crystal	symmetry	case	functional	remark	highest-frequency Γ mode without LO–TO splitting [cm-1]	measured
Ga₂SrAs₂	P2₁/c	-	PET-OMat-S (machine-learned potential)	without LO-TO splitting	252	-
c-BP	-	-	LDA	without LO-TO splitting	817	highest zone-centre phonon 794 cm⁻¹ (zinc blende, 300 K, Raman scattering)
AlIn₅P₂As₄	Cm	-	PET-OMAD-S+D3(BJ) (machine-learned potential)	without LO-TO splitting	373	-
B2 NiMn	Pm-3m	on the lattice of NiZn	MACE-MPA-0 (machine-learned potential)	without LO-TO splitting	237	-
WAu₂S₄	P4̄2m	ε_[110] = -1.5%, uniaxial	PBE+D3(BJ)	without LO-TO splitting	424	-
MoTe2	-	sheet	rSCAN	without LO-TO splitting	294	-
MoWO₆	P4mm	ε_biax = -1% in the (001) plane	PET-MAD-S 1.6 (machine-learned potential)	without LO-TO splitting	1023	-
LiSb₂NbO₆	P4mm	-	SevenNet-0+D3(BJ) (machine-learned potential)	without LO-TO splitting	728	-